DFT results

tetragonal HfO$_2$ | GGA-PBEsol | calculated direct band gap: 4.653 eV; vs observed: HfO2 (monoclinic, P21/c): smallest direct gap = 5.61 eV (powder, 300 K, diffuse reflectance)
Be3Zn3SeTe5 (space group P3m1) | DFT-LDA | calculated direct band gap: 0.896 eV
MgPbZn2Te4 (space group Amm2), on the lattice of MgCdZn2Te4 | EV93 | calculated direct band gap: 1.470 eV
monoclinic In$_3$AsS$_3$ (space group #8), -1.5% (010) biaxial strain | HSE | calculated direct band gap: 1.438 eV | total energy per atom referenced to zero strain: 2.821 meV/atom | ⟨σ$_∥$⟩ (tension positive): -1.026 GPa
monoclinic Pb$_3$Zn$_2$S$_2$Te$_3$ (space group #8) | evGW@r2SCAN | calculated direct band gap: 1.227 eV
monoclinic ordered K$_{1.5}$Na$_{0.5}$AuAs (space group #6), at 4 GPa | HLE17 | calculated direct band gap: 1.638 eV
monoclinic ordered CaAl$_{1.5}$Ga$_{0.5}$Se$_4$ (space group #6) | HSE | calculated direct band gap: 3.717 eV
tetragonal ordered PbHf$_{0.5}$Ti$_{0.5}$O$_3$ (space group #123) | rSCAN | calculated direct band gap: 1.986 eV